Crystal  Symmetry  System  Functional  Remark  Result  experimental value
CH4  C2/c, #15  -  CHGNet 0.3.0+D3(BJ) (machine-learned potential)  -  lowest optical phonon frequency at Γ (imaginary shown as negative) 79.53 cm^-1  -
CoAl2Si  P63/mmc, #194  -  SevenNet-l3i5 (machine-learned potential)  doubtful: the cell is unstable against strain in DFT  arithmetic mean of the Voigt and Reuss shear moduli 54.58 GPa; isotropic Young's modulus in the Voigt–Reuss–Hill (VRH) scheme 145.1 GPa; elastic stiffness c11 245.5 GPa; elastic stiffness c12 125.8 GPa; elastic stiffness c13 81.80 GPa; elastic stiffness c33 217.6 GPa  -
WRu3  Pmmn, #59  -  DFT-r2SCAN  -  total EPC strength λ 0.721; mean free path le of conduction electrons at 300 K 3.247 nm  -
LaPtSb  F-43m, #216  -  PET-OMat-S (machine-learned potential)  -  polycrystalline longitudinal elastic wave velocity vl 3.683 km/s; polycrystalline shear wave velocity 1.806 km/s; Debye temperature ΘD from the average sound velocity 201.5 K  -
Hf2Ge  I4/mcm, #140  +4.5% shear strain between [001] and [110]  DFT (LDA)  -  computed bandgap energy 0.00 eV  unstrained Hf2Ge (I4/mcm): band gap = 0 eV (metallic, no gap)
CsNaMg2Sb2  P4mm, #99  -  DFT-PBEsol  -  computed bandgap energy 0.85 eV  -
PtS2Cl2  C2/m, #12  +1.6% uniaxial strain along [010]  rVV10  -  strain energy 1.585 meV per atom; uniaxial stress (tension positive) 1.487 GPa  -
Ta6SeS  Pm-3, #200  -  DFT-r2SCAN  -  density ρ 14.80 g cm⁻³; mean distance to the closest neighbouring atom 2.631 Å; a 5.120 Å; average distance between Se and its 12 nearest neighbours 2.864 Å; average distance between S and its 12 nearest neighbours 2.861 Å  -